First-principles data

* GeSnO4 [P21/c], (001) surface, 5.1 Å film: DFT-PBE electron affinity (EA) 6.21 eV
* Ir2YSi2 [I4/mmm], N_i (q = 0), 25-atom host supercell, chemical potentials taken from the elemental phases: RPBE (remark: doubtful: it includes the strain energy of another functional's geometry) formation energy E_f 0.49 eV
* rock-salt CsCl [Fm-3m], (110) surface, 7.3 Å film: hybrid DFT (HSE06) computed band gap 5.10 eV; vs measured: bulk CsCl (Pm-3m): band gap 8.0 eV
* Cu2SrSb2 [P4/nmm], V_Sr (q = 0), periodic cell with 30 atoms: DFT-PBEsol DOS near EF (about ±0.4 eV) 0.335 states/eV per atom
* MoWS2Se2 [Pm], freestanding sheet, 3 ML: PBE+D3(BJ) VBM depth below vacuum 5.03 eV
* Sc3YO6 [R3], Sn_Sc (site 1 of 3), 1 out of 12: DFT-PBEsol (remark: doubtful) total spin magnetic moment of the cell 0.413 μ_B, largest on-site spin moment 0.132 μ_B
* wurtzite GaP [P63mc], (10-10) surface, 6.6 Å film: HSE06@PBE computed band gap 2.20 eV; vs measured: GaP (P63mc): band gap 2.19 eV (nanostructure, film, 10 K, photoluminescence excitation)
* NbTi3C2Si2 [Pmm2], neutral Si-on-Nb antisite, 32-atom cell: DFT-PBEsol maximum host-atom displacement Δr_max 0.280 Å
* CuAl4 [Immm]: DFT-PBE DOS near EF (about ±0.2 eV) 0.402 states/eV per atom
* TaLiO3 [R-3c]: DFT-PBE average volume per atom 10.9 Å³ per atom; vs measured: TaLiO3 (R3c): volume 10.57 Å³/atom (293 K, diffraction)
* Al2GaSe2S [Cm]: PET-OMat-S+D3(BJ) (machine-learned potential) bulk modulus K 32 GPa
* Hf4C3N [Pm-3m]: LAK (remark: doubtful: the k-mesh, or the interpolation on it, may be too coarse) DOS near EF (about ±0.4 eV) 0.167 states/eV per atom
* TiZrSrBaO6 [F-43m]: B3LYP (remark: doubtful: it includes the strain energy of another functional's geometry) energy of mixing ΔE_mix (reference states: Ba2ZrTiO6 and Sr2ZrTiO6, both in space group Fm-3m) 4.596 meV/atom
* NiPtSi2 [Pmn2_1], (100) slab, 3.5 Å thin film: CHGNet 0.3.0 (machine-learned potential) surface energy σ 0.93 J m-2
* Ti3CN2 [P-3m1], V_Ti (q = 0) (next to 3 C and 3 N), 24-atom host supercell, chemical potentials taken from the elemental phases: DFT-PBE formation energy E_f 5.29 eV
* SnPbSSe [R3m]: HSE06@PBE (remark: doubtful: the step to a band edge, which was taken from another method's bands, may not hold here) computed band gap 0.00 eV
* Ni2Co3Si10 [C2/m], Bi_Si (site 5 of 5), 1 out of 30: DFT-PBE DOS near EF (about ±0.4 eV) 0.229 states/eV per atom
* GaAl2InAs3Sb [Cm], (010) slab, 4.2 Å thin film: DFT (r2SCAN) average nearest-neighbor distance ⟨dNN⟩ 2.451 Å, separation of the film's two opposite outermost atomic planes 2.807 Å, closest atom–atom distance 2.388 Å
* NbC [F-43m], Ga_Nb, 1 out of 16: DFT (LDA) DOS near EF (about ±0.4 eV) 0.501 states/eV per atom
* rock-salt KCl, (001) slab, 6.2 Å thin film: PBE0@PBE computed band gap 6.95 eV; vs measured: bulk KCl (Fm-3m): optical gap 7.8 eV (lowest absorption peak)
* half-Heusler SnAuSc, (110) slab, 20.7 Å thin film: LAK (remark: doubtful: it includes the strain energy of another functional's geometry) surface energy σ 1.23 J m-2
* Ge3C [P-6m2], V_C (q = 0), 32-site supercell, μ_Ge at the Ge-rich limit: DFT-PBE (remark: doubtful: it includes the strain energy of another functional's geometry) formation energy E_f 2.40 eV
* KCs3Se6 [Cm]: DFT-PBE mass density 3.892 g cm⁻³, average nearest-neighbor distance ⟨dNN⟩ 2.868 Å, a-axis length 11.84 Å, b lattice parameter 7.912 Å, lattice parameter c 8.302 Å, interaxial angle β in the conventional cell 90.05 degrees
* B1 ScN: DFT-PBE Poisson's ratio (Voigt–Reuss–Hill average) 0.191, polycrystalline longitudinal sound velocity 9.764 km/s, transverse sound velocity vt of the polycrystalline aggregate 6.032 km/s, Debye temperature from elastic wave velocities 877.6 K; vs measured: Debye temperature 721 K
* HfTiSi4 [Amm2], (010) surface, 7.2 Å film: DFT-PBE electron work function 4.53 eV
* Al6P3As2Sb [P3m1]: MS2 computed largest gap near EF 0.761 eV, computed energy gap between occupied and unoccupied states 0.761 eV
* CuAg [P3m1], (11-20) slab, 4.1 Å thin film: DFT (LDA) DOS near EF (about ±0.2 eV) 0.282 states/eV per atom
* SbI3Cl3F5 [P1]: DFT (LDA) (remark: doubtful) directionally averaged hole effective mass (harmonic mean) 5.128 m0
* WGe2 [I4/mmm], (110) slab, 7.0 Å thin film: DFT-PBEsol electron work function 4.47 eV
* ZnCdO2 [P3m1]: DFT-PBEsol average volume per atom 13.8 Å³ per atom
* Ga4AlN3P2 [R3m], (11-20) surface, 6.8 Å film: MACE-MPA-0 (machine-learned potential) surface energy σ 0.58 J m-2
* InAg3 [P-3m1], V_Ag (q = 0) (next to 12 Ag), 36-site supercell, μ_Ag at the Ag-rich limit: SevenNet-l3i5 (machine-learned potential) formation energy E_f 0.70 eV